A Ga atom occupying a Cd lattice site (site 3 of 8) in ordered CdS₀.₂₅Se₀.₇₅ in #156 (1 in 24) was studied in r²SCAN+rVV10, where its energy of substitution equals 1.0 eV. Within r²SCAN, the neutral H interstitial in BaSbAsO₆ in #149 (27-atom cell) is found to have a max. displacement of host atoms of 0.916 angstrom. Within GGA-PBEsol, PrCoGe3 in I4mm is found to have a calculated bandgap of 0.0 eV. A (10-10) film of intermetallic CaSn₂ (about 12 Å thick, with Ga for the outermost Sn) was studied in r²SCAN, where its work function Φ equals 4.1 eV. Within GW (G0W0 from PBEsol), the (100) surface of AgAlO2 in Pna21 (8.0 Å film) is found to have a calculated minimum direct energy gap of 3.346 eV. A (110) slab of hafnium molybdenum oxide HfMoO₄ in #141 (3.5 Å film) was studied in r²SCAN+D3(BJ)-ATM, where its net magnetic moment μ equals 0.3 Bohr magnetons per atom. Within r²SCAN+D3(BJ), Si substituting for S in 1T-NbS2 in P-3m1 (1 in 18) is found to have a lattice parameter along the a axis of 3.371 angstrom, a unit-cell parameter c of 5.783 angstrom, an average nearest-neighbor distance at the 3-coordinate dopant site of 2.566 angstrom and a lattice volume change on a per-atom basis of -1.571 %. A P atom occupying a Te lattice site (next to 5 Pb and 1 Sn) in lead tin mercury telluride Pb₃Sn₂HgTe₆ in #6 (1 in 12) was studied in r²SCAN+SOC (remark: doubtful: it includes the strain energy of another functional's geometry), where its energy of substitution equals 1.2 eV. the magnesium oxide MgO was studied in r²SCAN+D3(BJ)-ATM, where its calculated max. energy gap near E_F equals 5.781 eV and its calculated E_LUMO − E_HOMO equals 5.781 eV. Experimentally, it has a band gap of 7.8 eV. A (010) slab of FeAsSe in #14 (11.6 Å film) was studied in HSE, where its E_vac − E_CBM equals 4.4 eV. Sc2S2Te in Immm was studied in GGA-PBEsol, where its cell volume per atom equals 24 Å³/atom. A (11-20) slab of KBiSTe in #160 (6.4 Å film) was studied in GW (G0W0 from r²SCAN), where its calculated minimum direct energy gap equals 2.740 eV. A neutral Se-site vacancy in lithium manganese tin selenide Li₂MnSnSe₄ in #82 (32-atom cell) was studied in DD-r²SCANH, where its calculated max. energy gap near E_F equals 2.493 eV, its calculated E_LUMO − E_HOMO equals 2.493 eV, its cell spin magnetic moment equals 0.000 μB and its maximum atom-resolved spin moment equals 4.538 μB. When undoped Li2MnSnSe4 (orthorhombic) is measured, the band gap is 2.03 eV. Within HSE, the neutral N interstitial in intermetallic Ta₃W in #123 (32-atom cell) is found to have a density of states N(E) averaged over approximately E_F ± 0.4 eV of 0.799 states/eV per atom. A (100) slab of calcium aluminum telluride CaAl₂Te₄ in #125 (8.0 Å film) was studied in HSE03, where its E_vac − E_CBM equals 3.6 eV. Within r²SCAN, Mo substituting for Ru (next to 4 Al and 4 Ti) in Ti2Ru3IrAl2 in P4/mmm (1 in 12) is found to have a density of states N(E) averaged over approximately E_F ± 0.4 eV of 0.450 states/eV per atom. ScSbO₄ in #14 was studied in vdW-DF3-opt2, where its cell volume per atom equals 12 Å³/atom. Within r²SCAN, the (010) surface of GeSiC in Cm (5.0 Å film) is found to have a work function Φ of 4.6 eV. A neutral Ir interstitial in LaIrCoO6 in P312 (27-atom cell, from the pure elements) was studied in GGA-PBEsol, where its E_f equals 1.1 eV. Within GGA-PBEsol, Th₃NpO₄Se₄ in #107 is found to have a maximum atom-resolved spin moment of 3.185 μB and an alloy formation enthalpy from the P4/nmm parent compounds NpOSe and ThOSe of 36.59 meV atom⁻¹. Within r²SCAN, the neutral H interstitial in ordered Rb₀.₅K₀.₅IO₃ in #6 (30-atom cell) (remark: doubtful: two programs disagree under PBEsol) is found to have a maximum atom-resolved spin moment of 0.765 μB. A (001) slab of scandium selenide Sc₃Se in #63 (8.5 Å film) was studied in vdW-DF3-opt2, where its calculated bandgap equals 0.0 eV. Within PET-OMat-S (machine-learned potential), CaMgSi2P4 in I-4 is found to have an E_form of -0.5 eV per atom. Within r²SCAN, intermetallic Pd₇Au₂ in #12 is found to have a calculated density of 13.57 g cm⁻³, a mean distance to the closest neighbouring atom of 2.765 angstrom, a lattice parameter along the a axis of 11.86 angstrom, a lattice parameter b of 3.955 angstrom, a unit-cell parameter c of 6.260 angstrom and a conventional-cell β of 108.4 degrees. Pb₂SnTeSe₂ in #8 was studied in HSE, where its calculated bandgap equals 0.6 eV. Within rVV10, Br substituting for O (site 1 of 3) in SO3 in P21/c (1 in 24) is found to have a cell spin magnetic moment of 1 μB and a maximum atom-resolved spin moment of 0.210 μB. Within GGA-PBEsol, a neutral Li-site vacancy in Heusler LiRhGa₂ (64-atom cell) is found to have a density of states N(E) averaged over approximately E_F ± 0.4 eV of 0.374 states/eV per atom. the gold tin antimonide AuSn₃Sb₂ in #139 was studied in r²SCAN, where its density of states N(E) averaged over approximately E_F ± 0.4 eV equals 0.427 states/eV per atom. the molybdenum nickel boride MoNiB₂ in #62 was studied in GGA-PBEsol, where its density of states N(E) averaged over approximately E_F ± 0.4 eV equals 0.285 states/eV per atom. A (10-10) slab of magnesium copper phosphide Mg₂Cu₃P in #194 (4.3 Å film) was studied in r²SCAN (remark: doubtful), where its density of states N(E) averaged over approximately E_F ± 0.2 eV equals 0.160 states/eV per atom. As₁₄In₂Te₁₉ in #1 (close pair) was studied in rVV10, where its shortest In–In distance equals 3.219 angstrom. Within GGA-PBEsol, intermetallic MgZrRuRh in #99 is found to have a density of states N(E) averaged over approximately E_F ± 0.4 eV of 0.489 states/eV per atom.